A (10-10)-oriented surface of Li<sub>3</sub>Hg<sub>5</sub>Bi (P-62m, #189) was studied in PBEsol, where its electron work function equals 4.10 eV.

Within HSE06, ZnGaAlGeN<sub>4</sub> (I-4, #82) is found to have a calculated band gap E<sub>g</sub> of 3.69 eV.

Within r²SCAN+rVV10, Mg4Pd4GeSb3 (P-43m) is found to have an average volume per atom of 20.0 Å³ per atom.

A (10-10)-oriented surface of Mg<sub>2</sub>Zn<sub>3</sub>Ga (P6<sub>3</sub>/mmc, #194) was studied in r2SCAN, where its electron work function equals 3.87 eV.

Within r2SCAN, ZnAl<sub>3</sub>GeN<sub>5</sub> (Cm, #8) is found to have a ΔH<sub>f</sub> of -1.06 eV per atom.

LiScMg<sub>2</sub>Sn<sub>2</sub> (P-4m2, #115) (temperature: 300, grain: 50) was studied in Boltzmann equation in PET-MAD, on a structure that the potential relaxed and DFT didn't, where its fractional contribution of the wave-like channel to κ<sub>ph</sub> at T = 300 K from the BTE using a machine-learning potential (MLP) equals 1.30 %, its 4ph share of the total scattering rate of heat-carrying phonons at 300 K (phonon BTE with an ML potential) equals 5.9 %, its phonon mean free path at 50% cumulative lattice thermal conductivity at 300 K (BTE, machine-learning potential) equals 93.2 nm, its lattice thermal conductivity along the a axis at 300 K from the Boltzmann transport equation with a machine learning interatomic potential equals 6.28 W/mK, its MLIP-based phonon thermal conductivity in the b direction at 300 K from Boltzmann transport theory equals 6.28 W/mK and its c-axis lattice thermal conductivity at 300 K from the Boltzmann transport equation with a machine-learned potential equals 6.08 W/mK.

Within r2SCAN, HfMo<sub>6</sub>S<sub>8</sub> (P1, #1) is found to have a bulk modulus B<sub>0</sub> of 97 GPa.

ScTi<sub>3</sub>N<sub>4</sub> (Pm-3m, #221) was studied in PBEsol, where its calculated band gap E<sub>g</sub> equals 0.00 eV.

HgGeS (Imm2) was studied in r²SCAN+rVV10, where its net magnetic moment μ equals 0.00 μ_B/atom.

Within phonons at Γ and the response to a field (r²SCAN+rVV10), Ba<sub>2</sub>HfTe<sub>4</sub> (Pbam, #55) (temperature: 900, bands: hse06, carriers: electrons, doping: 19) is found to have an effective polar-optical-phonon (POP) energy of 15 meV.

Gd<sub>3</sub>Au<sub>5</sub>O<sub>12</sub> (C2/c, #15) was studied in r2SCAN, where its average volume per atom equals 13.4 Å³ per atom.

Within r2SCAN, LiZn<sub>3</sub> (R32, #155) is found to have a resistivity ρ at 300 K of 10.0 uOhm cm.

Sc<sub>4</sub>Ga<sub>4</sub>Ti<sub>8</sub>TaNb<sub>3</sub>Sb<sub>4</sub>O<sub>48</sub> (Cm, #8) was studied in r2SCAN, where its modulus of rigidity (G) equals 101 GPa and its Young's modulus of elasticity equals 259 GPa.

Within r²SCAN with the gap of HSE06, with independent particles, LiZr3TaN6 (C2) is found to have an imaginary part of the film's refractive index at 248 nm of 1.64 and a film RI at 248 nm of 2.76.

orthorhombic lithium titanyl phosphate was studied in r²SCAN+rVV10, where its average volume per atom equals 10.5 Å³ per atom. Experiment gives it a volume of 10.67 Å³/atom (diffraction).

Tl<sub>2</sub>CuAsO<sub>4</sub> (P2<sub>1</sub>/c, #14) was studied in r²SCAN+U, where its net magnetic moment μ equals 0.00 μ_B/atom.

ordered PbAs<sub>0.25</sub>P<sub>0.75</sub> (P-3, #147) (temperature: 600, bands: hse06, carriers: holes, doping: 19) was studied in perturbation theory (r²SCAN), where its ε<sub>inf</sub> specified in the AMSET settings equals 16.0.

Within PBEsol, MgNi<sub>2</sub>H<sub>4</sub> (Cmcm, #63) is found to have an average volume per atom of 7.0 Å³ per atom.

Within HSE06, ZnWN2 (P-6m2) (no spin) is found to have a ΔH<sub>f</sub> of -0.27 eV per atom.

Within r²SCAN+U, Ba<sub>4</sub>SrFeOs<sub>2</sub>O<sub>12</sub> (C2/m, #12) is found to have a net magnetic moment μ of 0.00 μ_B/atom.

Within r2SCAN, a (210)-oriented surface of tetragonal perovskite PTO is found to have a surface energy σ of 0.87 J m-2.

ReAlSi (I4mm, #107) was studied in r²SCAN, of the electrons alone, at long wavelengths, where its RI equals 4.079 and its Δn equals 0.153.

Within HSE06+D3, Ga<sub>5</sub>AsTe<sub>4</sub> (R3m, #160) is found to have a ΔH<sub>f</sub> of -0.39 eV per atom.

NbZn<sub>2</sub>Ga (P4<sub>2</sub>/mmc, #131) was studied in r2SCAN, where its 300 K resistivity of 8-nm-wide square nanowires from r2SCAN, corrected for spin-orbit interaction where applicable equals 28.0 uOhm cm, its r2SCAN Drude scattering time τ of electrons at 300 K, including any SOC correction equals 27.3 fs, its phonon-limited resistivity at 77 K from the Ziman formula (r2SCAN, including any spin-orbit correction) equals 0.88 uOhm cm, its plasma frequency (r2SCAN, with any SOC correction) equals 5.01 eV, its r2SCAN phonon-limited temperature coefficient of resistivity α at 300 K with any correction for spin-orbit coupling equals 0.374 % per K and its r2SCAN electrical resistivity anisotropy ratio (max/min, including any SOC correction) equals 1.03.

Fe<sub>2</sub>CoAs<sub>2</sub>P<sub>4</sub> (P-1, #2) was studied in HSE06, where its calculated band gap E<sub>g</sub> equals 1.37 eV.

A (103)-oriented surface of BaPtSi<sub>2</sub>P (I4mm, #107) was studied in PBEsol, where its surface energy σ equals 0.89 J m-2.

Within r²SCAN with the gap of HSE06, with independent particles, matlockite-type bismuth oxide iodide (gap: HSE06, wavelength: 248, period: 100, width: 30, height: 150) is found to have a film RI at 248 nm of 3.46 and an imaginary part of the film's refractive index at 248 nm of 1.77.

A (11-1)-oriented surface of lithium metaborate (C2/m, #12) was studied in r2SCAN, where its VBM depth below vacuum equals 7.51 eV.

Within r2SCAN, AlGaOs3Si3 (P-1) is found to have a modulus of rigidity (G) of 126 GPa and a Young's modulus of elasticity of 317 GPa.

Within r²SCAN+rVV10, AsPo<sub>2</sub> (P2<sub>1</sub>/c, #14) is found to have an average volume per atom of 33.0 Å³ per atom.

Within LDA, CoBe6 (R-3) is found to have a bulk modulus B<sub>0</sub> of 153 GPa.

Within r²SCAN+D4, iodyl fluoride (Pca2<sub>1</sub>, #29) is found to have a net magnetic moment μ of 0.00 μ_B/atom.